Compound  Space group  System  lab value  Method  Remark  Result
InGa3Al2P6 (indium gallium aluminum phosphide)  C2, No. 5  (100)-oriented surface, slab thickness = 17.6 Å  -  r²SCAN  -  conduction band minimum below the vacuum level 4.26 eV
Mg3Gd  Fm-3m  neutral Gd vacancy, 32-atom cell, Mg-rich  -  MS0  not the ground state; doubtful: it includes the strain energy of another functional's geometry  formation enthalpy -0.06 eV
Sc-Ti-Zn compound Sc4Ti2Zn7  R3m, No. 160  -  -  MACE-MPA-0 (machine-learned potential)  -  volume 17.3 Å^3/atom
MgZn5S3Te3  P3m1  neutral Zn vacancy (site 1 of 5), 36-atom cell  -  r²SCAN  -  mean radial displacement of the defect's first coordination shell (positive outward) 0.093 angstrom; maximum host-atom displacement Δr_max 0.230 angstrom
Rb3PtH5 (rubidium platinum hydride)  P4/mbm, No. 127  gallium atom occupying a platinum lattice site, 1/4 substitution  -  r²SCAN  doubtful: two programs disagree under PBEsol  substitutional energy 2.49 eV
Ti-Mo-Al compound Ti3Mo3Al2  R32, No. 155  (10-10)-oriented surface, slab thickness = 10.2 Å  -  HISS  -  calculated VBM–CBM gap 0.00 eV
Sr2SnO4 (strontium tin oxide)  P42/ncm, No. 138  tellurium atom occupying a tin lattice site, 1/4 substitution  undoped Sr2SnO4 (Cmce): optical gap 4.6 eV (roughly, at an unstated temperature, by optical absorption)  DD-r2SCANH  doubtful  calculated largest energy gap near the Fermi level 3.059 eV
TiNbC  R3m  -  -  SevenNet-l3i5 (machine-learned potential)  without LO-TO splitting  maximum zone-center phonon frequency (no LO-TO splitting) 534 cm-1
V-Mo compound VMo8  I4/mmm, No. 139  (110)-oriented surface, slab thickness = 13.2 Å  -  GGA-PBEsol  -  near-Fermi-level density of states (DOS, window half-width ≈ 0.2 eV) 0.735 states/eV per atom
Ti8C5 (titanium carbide)  R-3m, No. 166  manganese atom occupying a titanium lattice site (3-fold site), 1/16 substitution  -  r²SCAN  -  near-Fermi-level density of states (DOS, window half-width ≈ 0.4 eV) 0.463 states/eV per atom; DOS spin polarization near EF 3.87 %; net μ_spin per cell 2.299 μ_B; maximum local spin moment 3.045 μ_B
LaFeSi2 (lanthanum iron silicide)  Cmcm, No. 63  (001)-oriented surface, slab thickness = 10.0 Å  -  MACE-MPA-0 (machine-learned potential)  -  surface energy 1.37 J/m2
Y3PS2  P-3m1, No. 164  neutral sulfur antisite on the phosphorus site, 24-atom simulation cell  -  r²SCAN  -  mean radial displacement of the defect's first coordination shell (positive outward) 0.038 angstrom; maximum host-atom displacement Δr_max 0.039 angstrom
ordered Ge0.0625Si0.9375  Amm2, No. 38  neutral helium at an interstitial site, 32-atom supercell, Si-rich conditions  -  SevenNet-0 (machine-learned potential)  -  formation enthalpy 0.34 eV
Sr-Rh-Ag-Sn compound Sr2Rh4AgSn3  P-4m2, No. 115  -  -  GGA-PBEsol  -  near-Fermi-level density of states (DOS, window half-width ≈ 0.4 eV) 0.458 states/eV per atom
Zr4Sn4Fe2CoNi  P4, No. 75  -  -  mBEEF  -  near-Fermi-level density of states (DOS, window half-width ≈ 0.4 eV) 0.659 states/eV per atom; DOS spin polarization near EF -16.68 %; maximum local spin moment 2.032 μ_B
C15 TaCr2  -  sodium atom occupying a tantalum lattice site, 1/8 substitution  -  MS-PBEl  -  near-Fermi-level density of states (DOS, window half-width ≈ 0.4 eV) 0.731 states/eV per atom
ordered In1.5Al0.5NAs  Cm, No. 8  (010)-oriented surface, slab thickness = 3.6 Å  -  HSE  -  conduction band minimum below the vacuum level 3.47 eV
MgPt3  Pm-3m  (311) surface, 10.6 Å film  -  HSE  doubtful: it includes the strain energy of another functional's geometry  surface energy 1.93 J/m2
Zr2CoGe (zirconium cobalt germanide)  P21/m, No. 11  (010)-oriented surface, slab thickness = 11.2 Å  -  HSE  -  vacuum work function 3.72 eV
Rh3Sn4  R-3m  (10-11) surface, 3.5 Å film  -  GGA-PBEsol  -  near-Fermi-level density of states (DOS, window half-width ≈ 0.2 eV) 0.782 states/eV per atom
La-Sc-Pt-Ga compound La2ScPt4Ga3  P-4m2, No. 115  neutral carbon at an interstitial site, 30-atom simulation cell  -  r²SCAN  -  maximum host-atom displacement Δr_max 0.239 angstrom
Ti-Mn-Pt-Al compound TiMnPtAl  F-43m, No. 216  -  -  r²SCAN  -  hole conductivity effective mass (directional harmonic mean) 0.469 mₑ
Ta-W-Mn compound Ta2WMn  Fm-3m, No. 225  -  -  PET-OMat-S (machine-learned potential)  -  E_f -0.13 eV/atom
Sc-Ta-Ga compound ScTa2Ga4  I4/mmm, No. 139  (101)-oriented surface, slab thickness = 8.4 Å  -  GGA-PBEsol  -  surface energy 1.78 J/m2